Computed values

Crystal  Symmetry  Case  measured  Method  Remark  Calculated electronic band gap [eV]
TiMoCo  Ima2  (010) surface, 5.8 Å film  -  r2SCAN  -  0.00
ordered Mg0.5Zn0.5Te  Pmn2_1  -  -  HSE06  -  2.47
SnSi3CGe3(010) surface  Cm  3.8 Å film  -  HSE06  -  0.00
Ga2AsP  Cm  (010) surface, 17.6 Å film  bulk Ga2AsP (alloy, F-43m): band gap = 2.0 eV (300 K)  LDA  -  1.09
ordered InSe0.625S0.375  Cm  -  -  PBE+D3(BJ)  -  0.47
GeS(11-20) surface  R3m  15.0 Å film  bulk GeS (orthorhombic, Pnma): band gap = 1.65 eV (direct)  PBE  doubtful: the cells may differ in a second way, such as a distortion that only some of them made, so their differences needn't come from the stated change  0.97
Ca2Rb4CsAs3(100) surface  I4/mmm  10.9 Å film  -  r2SCAN  doubtful: the gap is so narrow that the bands may be crossed or inverted  0.11
Al3GaN2As2  Cmm2  -  -  r2SCAN+rVV10  -  0.00
GaBa3N3  -  thin film exposing the (0001) face, about 8 Å thick (on the ordered crystal's own axes), with Al for the outermost Ga  -  r2SCAN  -  0.91
BiSrBa(100) surface  I4/mmm  10.2 Å film  -  LDA  -  0.00
KCsH2F4  I422  -  -  HSE06  -  8.59
AgLaO2(11-20) surface  R-3m  7.7 Å film  -  HSE06@PBE  -  3.88
ZrGeTe4(110) surface  Cmc2_1  7.7 Å film  ZrGeTe4 (Cmc21): optical gap = 0.5 eV (roughly, an indirect gap, at room temperature, from a Tauc plot, on bulk flakes)  PBE0@PBE  -  1.64
ordered Ga0.5Al1.5O3(11-20) surface  R-3  7.3 Å film  Ga0.5Al1.5O3 (alloy, R-3c): band gap = 7.88 eV (film, XPS energy-loss onset)  r2SCAN  -  3.86
HfSiO4(010) surface  Cmmm  9.8 Å film  bulk HfSiO4 (amorphous): band gap = 6.0 eV  PBEsol  -  0.99
rock salt BaS(001) surface  Fm-3m  16.1 Å film  bulk BaS (rock salt, Fm-3m): band gap = 3.8 eV (indirect)  PBE+D3(BJ)  -  2.02